Simulation summary

crystal	symmetry	system	expt.	method	remark	result
L10 PdPt	P4/mmm	-	-	PET-OMat-S (machine-learned potential)	-	bulk modulus 204 GPa
MAX-phase GaMo2C	-	under uniaxial strain of -2.4% in the [1-100] direction	unstrained GaMo2C (MAX phase, P63/mmc): a = 3.01, c = 13.18 Å; unstrained GaMo2C (P63/mmc): density = 8.79 g/cm³ (theoretical density from lattice parameters)	PBEsol	-	cell length a 2.981 Å; c-axis lattice parameter 13.24 Å; ρ 8.810 g cm⁻³; average distance from each atom to its closest neighbor 2.250 Å; min. Ga–1NN distance 2.734 Å; maximum first-shell Ga–neighbour separation r_max 3.036 Å
SnWTe4	P3m1	-	-	optB88-vdW	-	E_form 0.16 eV per atom
NbV2TiO8	Cmmm	+2.4% (100) biaxial strain	-	MACE-MPA-0 (machine-learned potential)	-	strain-induced change in total energy 15.67 meV atom⁻¹; avg. in-plane stress (+ = tension) 9.057 GPa
LiNiGa2	Fm-3m	-	-	r2SCAN	-	average volume per atom 12.5 Å^3/atom
VMoC2	P-3m1	-	-	PBEsol	-	electronic density of states near the Fermi level (within about 0.2 eV) 0.722 states/eV per atom; average electron speed at the Fermi level 3.125 10⁵ m/s
Cu3Pt2	I4/mmm	-	-	SevenNet-0 (machine-learned potential)	doubtful: it relaxed to a cell whose proportions differ from the given one's by over 8%	bulk modulus 197 GPa
ε-elemental iron	-	-	Fe (Im-3m): bulk modulus = 160 GPa (approximate value)	PET-OMat-S (machine-learned potential)	-	bulk modulus 206 GPa
ordered CsSn2Cl2.5Br2.5	Cm	under uniaxial strain of +2.4% in the [100] direction	-	PBE	-	strain-induced change in total energy 0.382 meV atom⁻¹; axial stress under uniaxial loading (tensile positive) 0.249 GPa
ordered Hf0.25Zr0.25Ti0.5O2	C222	under uniaxial strain of -0.8% in the [001] direction	-	PBEsol	-	average volume per atom 12.7 Å^3/atom
ordered PbCdS1.75Se0.25	Cm	-	-	PBEsol	-	electron band mass 0.70 m_0
tetragonal barium tin tetrafluoride	-	-	-	PET-OMat-S+D3(BJ) (machine-learned potential)	-	average volume per atom 17.5 Å^3/atom
Au2Ag3In3	Pmm2	-	-	MACE-MPA-0 (machine-learned potential)	-	E_form -0.07 eV per atom
MnFe2Pd4Ni5	Pmm2	-1% biaxial strain in the (001) plane	-	PBEsol	-	cell length a 3.597 Å; lattice constant b 3.634 Å; c-axis lattice parameter 11.18 Å; ρ 10.06 g cm⁻³; average distance from each atom to its closest neighbor 2.546 Å; min. Ni–1NN distance 2.524 Å
Mo3W2Nb	C2/m	-0.8% (010) biaxial strain	-	r2SCAN	-	average volume per atom 16.0 Å^3/atom
Mn3Li4O6F	C2/m	-	-	PBE+U	-	average volume per atom 9.3 Å^3/atom
TaMo3S6Se2	Pm	+2% biaxial strain in the (001) plane	-	PBE+D3(BJ)	-	electronic density of states near the Fermi level (within about 0.4 eV) 0.246 states/eV per atom; strain-induced change in total energy 10.70 meV atom⁻¹; avg. in-plane stress (+ = tension) 4.732 GPa
wurtzite gallium(III) nitride	-	-	formation enthalpy = -160 kJ/mol (298 K, thermochemical tables)	r2SCAN	-	E_form -0.65 eV per atom
Al2Ga3ScAs6	P3m1	-	-	PBEsol	doubtful: the cell is unstable against strain in DFT	C11 113.4 GPa; C12 44.70 GPa; C13 37.86 GPa; C33 137.7 GPa; C44 -11.95 GPa
CLYC (cesium lithium yttrium chloride)	-	under uniaxial strain of -0.8% in the [001] direction	unstrained Cs2LiYCl6 (Fm-3m): band gap = 7.5 eV (estimate from optical spectroscopy)	HSE06@PBE	-	computed band-gap energy 6.55 eV
IrRu3	P-3m1	-1% (11-20) biaxial strain	-	PET-OMat-S (machine-learned potential)	-	strain-induced change in total energy 5.529 meV atom⁻¹; avg. in-plane stress (+ = tension) -6.426 GPa
BAlAsSb	R3m	-	-	PET-OMat-S (machine-learned potential)	-	E_form 0.03 eV per atom
InSc6N7	Immm	P = 12 GPa	-	LDA	-	cell length a 3.112 Å; lattice constant b 4.390 Å; c-axis lattice parameter 21.70 Å; ρ 5.406 g cm⁻³; average distance from each atom to its closest neighbor 2.171 Å; min. N–1NN distance 2.144 Å
NbHf3O8	Pm-3m	-	-	PBEsol	-	average volume per atom 10.6 Å^3/atom